Computed values

With r2SCAN meta-GGA, we obtain for NbTa in Pm-3m an E_f of 0.0 eV atom⁻¹.

Calculations on Cs2HgO2 in I4/mmm with DFT (PBEsol) yield an E_f of -1.1 eV atom⁻¹.

With DFT (PBE), we obtain for MgCu2-type W2Zr an E_f of -0.1 eV atom⁻¹.

Calculations on HfZn3 in Fm-3m, cubic with PET-OMat-S (machine-learned potential) yield an E_f of -0.1 eV atom⁻¹.

Calculations on C2GeMo in R3m, rhombohedral with DFT (PBE) (remark: doubtful: it includes the strain energy of another functional's geometry) yield an E_f of 0.6 eV atom⁻¹.

With DFT (PBEsol), we obtain for TaTiW2 in Cmm2, orthorhombic an E_f of 0.0 eV atom⁻¹.

With PBE+D3(BJ), we obtain for rock salt LaSb in Fm-3m, cubic an E_f of -1.3 eV atom⁻¹. In experiments on it, the formation enthalpy is -261.1 kJ/mol (300 K, direct-reaction isoperibol calorimetry).

Calculations on K7LiS4 in P-43m, cubic with r2SCAN meta-GGA (remark: doubtful: it includes the strain energy of another functional's geometry) yield an E_f of -1.2 eV atom⁻¹.